Simulation summary

HSE06 gives VTi$_2$O$_6$(100) surface (No. 58) (thickness t = 9.3 Å) (remark: doubtful: the run may have ended in a false, metastable or unconverged electronic or spin state) an E$_{vac}$ − E$_{CBM}$ of 4.38 eV.
PET-OMat-S+D3(BJ) (machine-learned potential) gives NbNaK$_2$Se$_4$(100) surface (No. 121) (thickness t = 12.0 Å) a specific surface energy of 0.33 J/m2.
PBEsol predicts that MoTi$_4$(100) surface (No. 11) (thickness t = 8.9 Å) has a specific surface energy of 2.21 J/m2.
PET-MAD-S 1.6+D3(BJ) (machine-learned potential) predicts that Li$_2$TeI$_6$ (No. 148) (remark: without LO-TO splitting) has a maximum zone-center phonon frequency (no LO-TO splitting) of 243 cm⁻¹.
PBEsol gives In$_4$AgCu$_3$Zr$_2$Hf$_2$Mg$_4$ (No. 35) a calculated band-gap energy of 0.00 eV.
BEEF-vdW predicts that the (100) surface of PtIn5 (P21/m) (8.3 Å film) (remark: doubtful: it includes the strain energy of another functional's geometry) has a specific surface energy of 0.45 J/m2.
HSE06 predicts that TaMn5Al4 (P4/mmm) has a magnetic moment per atom of 1.49 μB per atom.
PBEsol gives Ce substituting for Sr in cubic SrTiO3 (Pm-3m) (12.5% Ce) an a of 3.890 Å, an avg. dopant–NN distance (12 neighbors) of 2.691 Å and a volumetric strain based on volume per atom of -0.101 %.
r2SCAN+D3(BJ) gives the $\mathrm{Ga_{W}}$ defect (next to 6 Se) in WTaSSe$_3$ (No. 156) (1-in-6 replacement) an a of 3.369 Å, a c lattice constant of 25.58 Å, an avg. dopant–NN distance (6 neighbors) of 2.628 Å and a volumetric strain based on volume per atom of 1.549 %.
r²SCAN gives the $\mathrm{As_{Si}}$ defect (next to 1 Fe, 7 Hf and 1 Si) in FeHf$_2$Si$_2$ (No. 12) (1-in-12 replacement) a D(E) averaged from about 0.4 eV below to about 0.4 eV above E$_F$ of 0.504 states/eV per atom.
r²SCAN gives Pd$_4$Pt$_5$IrSi$_5$ (No. 5) (two solute atoms far from each other) a D(E) averaged from about 0.4 eV below to about 0.4 eV above E$_F$ of 0.312 states/eV per atom.
As measured, bulk HfSe2 (CdI2-type layered hexagonal, P-3m1) has a band gap of 1.22 eV (single crystal, 300 K, optical absorption). LDA predicts that a sheet of HfSe2 (R-3m) (4 layers) (remark: doubtful: the gap is so narrow that the bands may be crossed or inverted) has a calculated band-gap energy of 0.06 eV.
DSH gives the $\mathrm{Ni_{B}}$ defect in Ca$_3$BPO$_3$ (No. 194) (1-in-6 replacement) a calculated largest spacing between adjacent energy levels near the Fermi level of 2.654 eV, a calculated energy of the lowest unoccupied state relative to the highest occupied state of 0.000 eV, a total spin moment m$_s$ of the cell of 3 Bohr magnetons and a maximum site-projected spin moment of 1.763 Bohr magnetons.
PBEsol gives Ga$_3$AuSc$_4$ (No. 123) a lowest Γ-point phonon frequency excluding acoustic modes (imaginary reported as negative) of 60.19 cm⁻¹.
HSEsol gives In2GaP2As (I-4m2) a calculated lowest direct bandgap of 1.101 eV.
r²SCAN predicts that the neutral $\mathrm{H_{i}}$ defect in Sn$_3$SrBa$_4$O$_{12}$ (No. 229) (40-atom simulation cell, with respect to the elemental phases) has an energy of formation of -1.61 eV.
N12 predicts that the $\mathrm{S_{N}}$ defect (site 3 of 6) in Nb$_3$TiZr$_2$N$_6$ (No. 156) (1-in-24 replacement) has a D(E) averaged from about 0.4 eV below to about 0.4 eV above E$_F$ of 0.368 states/eV per atom.
r2SCAN+D3(BJ) predicts that Na$_2$FrAsS$_4$(100) surface (No. 121) (thickness t = 3.6 Å) has an E$_{vac}$ − E$_{CBM}$ of 3.05 eV.
r²SCAN predicts that a neutral Ta-on-Nb antisite in Ta3Nb2Fe (Cmmm) (24-atom cell) (remark: doubtful) has a total spin moment m$_s$ of the cell of 2.257 Bohr magnetons.
In the lab, Ti3Al (P63/mmc) shows a formation enthalpy of -100.4 kJ/mol (300 K). PET-OMat-S (machine-learned potential) predicts that Ti$_3$Al (trititanium aluminide) (No. 59) has an E$_{form}$ of -0.27 eV atom⁻¹.
r²SCAN gives Be substituting for Ga (4-fold site) in beta-Ga2O3 (C2/m) (1 in 16) a total spin moment m$_s$ of the cell of 1 Bohr magnetons and a maximum site-projected spin moment of 0.680 Bohr magnetons.
r²SCAN predicts that CdBe$_4$Te$_5$ (No. 119) has an electron effective mass of 0.38 m_0.
WC gives NiSi$_2$P$_3$(100) surface (No. 44) (thickness t = 3.5 Å) a workfunction of 5.11 eV.
PBEsol predicts that the $\mathrm{Mn_{Sn}}$ defect in Sn$_2$Ca$_6$O (No. 225) (1-in-8 replacement) (remark: doubtful: the moment doesn't fit the electron count, so bands are partly filled on this k-mesh) has a total spin moment m$_s$ of the cell of 4.487 Bohr magnetons and a maximum site-projected spin moment of 4.382 Bohr magnetons.